Crystal; Space group; System; Functional; Remark; Calculated Eg^dir [eV]; experiment
4H-ZnS; -; [0001] axis strained uniaxially by -0.5%; DD-r²SCANH; doubtful: the result may owe much to the strain of another method's geometry; 3.768; unstrained ZnS (4H, P63mc): band gap 3.85 eV
CsYIn2I4Br2; P1; +2% uniaxial strain along [001]; r²SCAN0; -; 3.943; -
TlO; I4/mmm; on the lattice of InO; HSE; -; 0.175; -
CdCuNaS₂; P3m1; -; PBE0-1/3; -; 2.635; -
ordered Ga₀.₇₅Al₀.₂₅As; Cm; -; HSE; -; 1.131; Ga0.75Al0.25As (alloy, F-43m): band gap 1.81 eV (film, 300 K, direct, reflectivity)
YAl2Ga2N5; R3m; on the lattice of ScAl2Ga2N5; LDA; -; 2.372; -
β-GaSe; P63/mmc; started as P63/mmc; PBEsol+D3(BJ); -; 0.885; smallest direct gap 1.97 eV (powder, diffuse reflectance)
PbSn₂SiO₈; Cmm2; using the Sn₂GeSiO₈ cell parameters; HISS; -; 4.518; -